First-principles data

| Compound | Space group | Functional | B0 [GPa] | experiment |
|---|---|---|---|---|
| silicon dioxide | Ia-3d | DFT (r2SCAN) | 81 | SiO2 (rutile type, P42/mnm): bulk modulus = 306 GPa (single crystal, Brillouin scattering) |
| Ga4As2O9 | Pbam | DFT (r2SCAN) | 107 | - |
| Ti₆Ru₂C₅ | R-3m | DFT (r2SCAN) | 243 | - |
| Ba₄Cu₃O₆(O₂) | Cmcm | DFT (r2SCAN) | 84 | - |
| CaV₄O₉ | P4/n | r2SCAN+U | 65 | - |
| chalcopyrite magnesium silicon arsenide | I-42d | DFT (r2SCAN) | 66 | - |
| LiBaMgAlSiN₄ | I-4 | DFT (r2SCAN) | 126 | - |
| Mg₃Ge₃V₂O₁₂ | I2₁2₁2₁ | r2SCAN+U | 172 | - |
| La₂LuGa₄AlO₁₂ | I4₁/acd | DFT (r2SCAN) | 169 | - |
| CsSc₂Zr₂N₅ | R-3m | DFT (r2SCAN) | 156 | - |
| Mg₈TcSn₇Sb₁₆ | P-4 | r2SCAN+rVV10 | 43 | - |
| KSc₂₁Zr₄As₂₀Te₁₀ | C2/m | DFT (r2SCAN) | 28 | - |
| Fe₃Pt₅Si | P4/mmm | DFT (r2SCAN) | 218 | - |
| KTeOF5 | P1 | r2SCAN+rVV10 | 24 | - |
| Ga2Ti2O7 | P21/c | DFT (r2SCAN) | 87 | - |
| Nb₂Al | P4₂/mnm | DFT (r2SCAN) | 167 | - |
| Li₅Ga₁₁Sb₆SiSe₁₂ | P1 | r2SCAN+rVV10 | 42 | - |
| Fe₂Sb | P-3m1 | DFT (r2SCAN) | 101 | - |
| LiMgGa3SiTe2Se6 | P1 | r2SCAN+rVV10 | 35 | - |
| Ir₃Zn₂Al₂ | I4/mmm | DFT (r2SCAN) | 215 | - |
| CuNi₉O₁₀ | P-1 | r2SCAN+U | 209 | - |
| BaSrSiO4 | Pnma | DFT (r2SCAN) | 86 | - |
| CsNa₂VS₄ | I-42m | DFT (r2SCAN) | 24 | - |
| BaPd₂P₂ | P4/mmm | DFT (r2SCAN) | 67 | - |
| molybdenum dioxide | P2₁ | DFT (r2SCAN) | 227 | - |
| CaY4Pt3 | I4/mcm | DFT (r2SCAN) | 79 | - |
| Mg2Al7 | P-31m | DFT (r2SCAN) | 74 | - |
| RbTi4N5 | R-3m | DFT (r2SCAN) | 196 | - |
| Ga11AlO18 | P3 | r2SCAN+rVV10 | 241 | - |
| Co₅Ge | P4/mmm | DFT (r2SCAN) | 177 | - |
| ordered In₀.₅Ga₀.₅N | Pmc2₁ | DFT (r2SCAN) | 165 | - |
| dolomite-type MnSn(BO₃)₂ | - | r2SCAN+U | 153 | - |